DFT results

We ran GW (G0W0@PBE) on Al₃P₂As (space group P3m1) (-1% uniaxial strain along [0001]) and found that its calculated bandgap energy is 1.98 eV.
When simple cubic Sn is calculated with LDA+SOC, the calculated bandgap energy is 0.00 eV. Experiment gives Sn (α, Fd-3m) a band gap of 0.0 eV (300 K).
We ran GGA-PBE on Ta₃PtSi₄ (space group Pm) and found that its calculated bandgap energy is 0.00 eV.
We ran GGA-PBEsol on FeCoPtPd (space group Pmmm) and found that its calculated bandgap energy is 0.00 eV.
When AlB₃N₄ (space group C2/m) (at 2 GPa) is calculated with HSE06@PBE, the calculated bandgap energy is 3.42 eV.
When alpha-SnO (+1.6% biaxial strain in the (001) plane, other dimensions held) is calculated with PBE+D3(BJ), the calculated bandgap energy is 0.27 eV. In the lab, unstrained SnO (P4/nmm) shows a band gap of 0.7 eV (indirect, optical absorption).
When SbBP2 (space group P3m1) (at 4.5 GPa) is calculated with GGA-PBEsol, the calculated bandgap energy is 0.00 eV.
We ran GW (G0W0@PBE) on ordered In₀.₂₅Ga₀.₂₅Al₀.₅P (space group P4̄m2) and found that its calculated bandgap energy is 2.24 eV.
We ran PBE0@PBE on ordered Cd₀.₂₅Mg₀.₇₅S (space group P3m1) and found that its calculated bandgap energy is 4.00 eV.
When Mn2PtPd (space group P4/mmm) is calculated with GGA-PBE (remark: not the ground state), the calculated bandgap energy is 0.00 eV.
When an isolated sheet of WSTe is calculated with r2SCAN+rVV10, the calculated bandgap energy is 1.35 eV.
We ran LDA on ordered MoS₀.₇₅Se₀.₅Te₀.₇₅ (space group Pm) (+1% biaxial strain in the (001) plane) and found that its calculated bandgap energy is 0.48 eV.
When Pb₃SnTi₂O₉ (space group Cmmm) is calculated with r²SCAN, the calculated bandgap energy is 2.70 eV.
We ran HSE06@PBE on an isolated sheet of ordered PbS₀.₅Se₀.₅ (+1% biaxial strain in its plane) and found that its calculated bandgap energy is 1.81 eV.
We ran GGA-PBE on ordered NaAlSi₀.₅Sn₀.₅ (space group P4mm) and found that its calculated bandgap energy is 0.00 eV.
When ordered Sn₀.₅Ge₀.₅O₂ (space group Cmmm) (+2% biaxial strain in the (001) plane) is calculated with GLLB-SC, the calculated bandgap energy is 2.65 eV.
When Se (space group P3₁21) is calculated with r2SCAN+rVV10, the calculated bandgap energy is 1.05 eV. Experimentally, Se (P3121) has a band gap of 1.8 eV (grey (trigonal)).
We ran GGA-PBEsol on ordered Ge₀.₅Si₀.₅O₂ (space group P2) (on the lattice of SnSiO4) and found that its calculated bandgap energy is 3.52 eV.
We ran HSE06@PBE on zinc-blende GaAs (space group F-43m) (-4.5% uniaxial strain along [111], other dimensions held) and found that its calculated bandgap energy is 0.87 eV. When unstrained GaAs (zincblende, F-43m) is measured, the band gap is 1.42 eV (300 K, spectroscopic ellipsometry).
When ScTaO₄ (space group P1̄) (+1.5% uniaxial strain along [100], other dimensions held) is calculated with HSEsol, the calculated bandgap energy is 4.93 eV.
When ordered In₀.₅Sc₀.₅N (space group P3m1) is calculated with GW (G0W0@PBE), the calculated bandgap energy is 1.86 eV.
We ran HSE06@PBE on dolomite-type MgCdC2O6 (space group R-3) (-1% biaxial strain in the (0001) plane) and found that its calculated bandgap energy is 5.42 eV.
We ran SCAN on ordered AlTa₀.₅Nb₀.₅O₄ (space group Cm) (-1.2% biaxial strain in the (010) plane) and found that its calculated bandgap energy is 4.11 eV.
We ran HSE06@PBE on In₆AsPO₈ (space group P23) and found that its calculated bandgap energy is 0.53 eV.
When NiCu2 (space group Fm-3m) (on the lattice of NiPt2) is calculated with GGA-PBEsol, the calculated bandgap energy is 0.00 eV.
When KBiZr₂O₆ (space group P4/mmm) is calculated with HSE06@PBE, the calculated bandgap energy is 3.56 eV.
When rock-salt CdS (space group Fm3̄m) is calculated with HSE, the calculated bandgap energy is 0.83 eV. When CdS (wurtzite, P63mc) is measured, the band gap is 2.5 eV (bulk).
When ordered Ba₀.₅Sr₀.₅Hf₀.₅Zr₀.₅O₃ (space group F4̄3m) is calculated with r²SCAN, the calculated bandgap energy is 3.99 eV.
When TiNiSi (space group F4̄3m) is calculated with GGA-PBEsol, the calculated bandgap energy is 0.78 eV.
We ran HSE06@PBE on Mg₄Zn₃O₇ (space group Cm) and found that its calculated bandgap energy is 4.40 eV.
We ran GGA-PBEsol on Si4GeSn3 (space group R3m) (-1.6% biaxial strain in the (0001) plane) and found that its calculated bandgap energy is 0.00 eV.
We ran GGA-PBEsol on ordered ZnIn₀.₅Al₁.₅O₄ (space group R3̄m) and found that its calculated bandgap energy is 2.77 eV.